Simulation summary

Compound  Space group  System  Method  Remark  Result  lab value
RuSe2  P42/mnm  -  r2SCAN meta-GGA  doubtful: the average over energy may be far from the value at the Fermi level itself, and can even change the other way  density of states within about 0.2 eV of the Fermi level 0.478 states/eV per atom  -
orthorhombic MnGe2SSe2  Imm2  -  DFT (PBEsol)  -  volume 20 Å³/atom  -
monoclinic ordered CdS0.75Se0.25  Pm  [100]–[001] shear strain: +4.5%  r2SCAN meta-GGA  -  hole mass (harmonic mean over directions) 0.421 m_e; energy relative to the unstrained cell 2.359 meV/atom; shear stress 0.633 GPa  -
tetragonal AgGdS2  I41md  -  PET-OMat-S (machine-learned potential)  -  volume 23 Å³/atom  AgGdS2 (P21): volume 22.65 Å³/atom (diffraction)
rhombohedral Cu3Se2  R32  -  HSE06 hybrid DFT  without LO-TO splitting  highest zone-center phonon frequency 204 cm-1  -
hexagonal titanium diselenide  P63mc  pressure: 3 GPa  r2SCAN+D3(BJ)  -  volume 21 Å³/atom  TiSe2 (P-3m1) at ambient pressure: volume 21.60 Å³/atom (diffraction)
tetragonal Ni4V3  I4/mmm  -  MACE-MPA-0 (machine-learned potential)  -  formation energy -0.1 eV/atom  -
BeCd3Zn6S10  Pm  -  PET-MAD-S 1.6+D3(BJ) (machine-learned potential)  -  formation energy -1.0 eV/atom  -
cubic Cu4AgDy  F-43m  lattice fixed to that of UAgCu4  HSE06 hybrid DFT  doubtful: the run may have ended in a false, metastable or unconverged electronic or spin state  net magnetic moment 0.8 μB/atom  unstrained Cu4AgDy (AuBe5 type, F-43m): saturation moment per atom 1.47 μB (polycrystal, 4.2 K, extrapolated to infinite field, Faraday magnetization)
tetragonal Sn4Fe  P4/mcc  (001) plane strained biaxially by +1.5%  r2SCAN meta-GGA  doubtful  volume 23 Å³/atom  -
orthorhombic Cr2Se2ClI  Pmm2  (001) plane strained biaxially by +2%  r2SCAN+SOC  -  net magnetic moment 1.0 μB/atom  -
La2CuO4  Cmce  +2% biaxial strain in the (001) plane, other dimensions held  WC  -  density of states within about 0.4 eV of the Fermi level 0.167 states/eV per atom  -